{"formula": "Na4CdTl3", "sg": "P-4m2", "case": "-3% biaxial strain in the (100) plane, other dimensions held", "xc": "PET-OMAD-S (machine-learned potential)", "total energy per atom referenced to zero strain [meV atom⁻¹]": 8.812, "average in-plane stress (tensile positive) [GPa]": -2.054}
{"formula": "Hg3SO6", "sg": "P3121", "case": "+2.4% biaxial strain in the (0001) plane", "xc": "PET-OMat-S+D3(BJ) (machine-learned potential)", "volume [Å^3/atom]": 15.3, "experimental value": "unstrained Hg3SO6 (P31): volume = 14.37 Å³/atom (diffraction)"}
{"formula": "Ba2GeO4", "sg": "Pnma", "case": "at 6 GPa", "xc": "r²SCAN+D3(BJ)", "volume [Å^3/atom]": 15.6}
{"formula": "GaNi2Al", "sg": "Fm-3m", "xc": "GGA-PBEsol", "near-Fermi-level density of states (DOS, window half-width ≈ 0.2 eV) [states/eV per atom]": 0.420, "mean Fermi velocity ⟨v_F⟩ [10⁵ m/s]": 7.224, "polycrystalline shear modulus in the Voigt-Reuss-Hill approximation [GPa]": 61.45, "Hill Young's modulus E_H [GPa]": 165.2, "elastic tensor component C11 [GPa]": 206.9, "elastic tensor component C12 [GPa]": 161.0}
{"formula": "Zn₃Gd", "sg": "No. 47", "xc": "LDA (VWN)", "remark": "not the ground state", "near-Fermi-level density of states (DOS, window half-width ≈ 0.2 eV) [states/eV per atom]": 0.902, "mean Fermi velocity ⟨v_F⟩ [10⁵ m/s]": 3.923, "spin polarization ratio near the Fermi energy [%]": -17.25, "max. atomic spin moment m_s [μB]": 7.129}
{"formula": "ordered Sc₀.₅In₀.₅N", "sg": "No. 164", "xc": "GGA-PBEsol", "volume [Å^3/atom]": 11.8}
{"formula": "SnGeSi₂O₈", "sg": "No. 71", "xc": "GGA-PBE", "remark": "without LO-TO splitting", "highest phonon wavenumber at q = 0 (without LO–TO splitting) [cm-1]": 842}
{"formula": "Ge3SiO8", "sg": "P2", "case": "+0.5% biaxial strain in the (001) plane", "xc": "r²SCAN", "calculated VBM–CBM gap [eV]": 3.34}
{"formula": "NiW₂", "sg": "No. 225", "xc": "GGA-PBEsol", "formation enthalpy [eV/atom]": 0.80}
{"formula": "Al5PAs4", "sg": "R3m", "xc": "PBEsol+D3(BJ)", "formation enthalpy [eV/atom]": -0.41}
{"formula": "ordered AlSe₀.₅S₀.₅", "case": "2D form, +3% biaxial strain in its plane", "xc": "HSE", "calculated VBM–CBM gap [eV]": 2.65}
{"formula": "NiPdGe", "sg": "No. 156", "case": "-1.6% biaxial strain in the (0001) plane", "xc": "GGA-PBE", "volume [Å^3/atom]": 14.3}
{"formula": "Cr₃Hf₂CN₄", "sg": "No. 166", "xc": "GGA-PBEsol", "formation enthalpy [eV/atom]": -0.86}
{"formula": "Mg2Cu2SiGeO8", "sg": "Imm2", "case": "+2.4% biaxial strain in the (100) plane", "xc": "GGA-PBEsol", "largest Si–ligand distance in the first coordination shell [Å]": 1.685, "ε_zz (z normal to the (100) plane) [%]": -1.873}
{"formula": "TiSe₂O₆", "sg": "No. 14", "case": "-3% biaxial strain in the (100) plane", "xc": "GGA-PBE", "remark": "without LO-TO splitting", "highest phonon wavenumber at q = 0 (without LO–TO splitting) [cm-1]": 874}
{"formula": "Zn₂MgO₃", "sg": "No. 36", "case": "-1.6% uniaxial strain along [010]", "xc": "rigid-ion Morse (force field)", "volume [Å^3/atom]": 11.7}
{"formula": "CuNaK₃Cl₆", "sg": "No. 166", "xc": "DFT-LDA", "volume [Å^3/atom]": 25.7}
{"formula": "Ir₂Co₃Si₁₀", "sg": "No. 166", "case": "-2.4% biaxial strain in the (010) plane, other dimensions held", "xc": "GGA-PBEsol", "nearest-neighbor distance averaged over all atoms [Å]": 2.256, "minimum first-shell distance around Ir [Å]": 2.381, "largest Ir–ligand distance in the first coordination shell [Å]": 2.467}
{"formula": "beta-Si3N4", "sg": "P63/m", "case": "-0.8% biaxial strain in the (11-20) plane", "xc": "GGA-PBEsol", "ε_zz (z normal to the (112̄0) plane) [%]": 0.597}
{"formula": "Sn₂Cu₃Ni₂Co", "sg": "No. 6", "xc": "r²SCAN", "near-Fermi-level density of states (DOS, window half-width ≈ 0.2 eV) [states/eV per atom]": 0.572}
{"formula": "AlIn₂PAs₂", "sg": "No. 8", "case": "at 4 GPa", "xc": "GGA-PBEsol", "effective mass of electrons [m_e]": 0.06}
{"formula": "Ni₃Co₃FeMn", "sg": "No. 99", "case": "+1.5% biaxial strain in the (001) plane", "xc": "GGA-PBEsol", "ε_zz (z normal to the (001) plane) [%]": -1.647}
{"formula": "layered MnLi₂O₃", "sg": "No. 12", "case": "+1.5% biaxial strain in the (001) plane", "xc": "vdW-DF", "calculated VBM–CBM gap [eV]": 1.90, "experimental value": "unstrained MnLi2O3 (C2/m): band gap = 2.17 eV (powder, diffuse reflectance)"}
{"formula": "Cs5Mn3O6", "sg": "I-42d", "xc": "PBE+U", "magnetic moment per atom [μ_B/atom]": 1.00}
{"formula": "W₂K₃OBr₁₀", "sg": "No. 139", "xc": "GGA-PBEsol", "volumetric mass density [g/cm3]": 4.488, "nearest-neighbor distance averaged over all atoms [Å]": 2.583, "cell parameter a [Å]": 7.302, "unit-cell parameter c [Å]": 18.04, "average distance from the W site to the atoms in its nearest-neighbour shell [Å]": 1.861}
{"formula": "GeSi₆C", "sg": "No. 6", "case": "+1.6% uniaxial strain along [010]", "xc": "GFN1-xTB (tight binding)", "near-Fermi-level density of states (DOS, window half-width ≈ 0.2 eV) [states/eV per atom]": 0.052, "total energy per atom referenced to zero strain [meV atom⁻¹]": 1.737, "uniaxial tensile stress (negative in compression) [GPa]": 1.993}
{"formula": "SbFeO₂F₂", "sg": "No. 15", "case": "-1% biaxial strain in the (100) plane", "xc": "r²SCAN", "cell parameter a [Å]": 11.91, "cell length b [Å]": 4.928, "unit-cell parameter c [Å]": 5.435, "volumetric mass density [g/cm3]": 5.314, "nearest-neighbor distance averaged over all atoms [Å]": 1.963, "minimum first-shell distance around F [Å]": 1.968, "experimental value": "SbFeO2F2 (C2/c): a = 11.913, b = 4.96, c = 5.5 Å (single crystal, 293 K, single-crystal X-ray diffraction, on the paper's own axes)"}
{"formula": "WCrO6", "sg": "Fm-3m", "xc": "CHGNet 0.3.0 (machine-learned potential)", "polycrystalline shear modulus in the Voigt-Reuss-Hill approximation [GPa]": 63.40, "Hill Young's modulus E_H [GPa]": 170.2, "elastic tensor component C11 [GPa]": 363.0, "elastic tensor component C12 [GPa]": 87.89, "elastic tensor component C44 [GPa]": 35.50, "polycrystalline Poisson's ratio ν (Hill average)": 0.342}
{"formula": "NbRuSr₂O₆", "sg": "No. 123", "case": "+1% uniaxial strain along [110]", "xc": "MACE-MPA-0 (machine-learned potential)", "volume [Å^3/atom]": 13.4}
{"formula": "NbW2MoSe8", "sg": "P-6m2", "case": "-1.5% biaxial strain in the (0001) plane", "xc": "GGA-PBE", "near-Fermi-level density of states (DOS, window half-width ≈ 0.4 eV) [states/eV per atom]": 0.227}
{"formula": "Zr3TiO8", "sg": "Amm2", "case": "at 4 GPa", "xc": "GGA-PBEsol", "calculated direct gap E_g,dir [eV]": 2.893}
{"formula": "Cd₃Mg₂STe₄", "sg": "No. 8", "xc": "PET-MAD-S 1.6 (machine-learned potential)", "volume [Å^3/atom]": 32.2}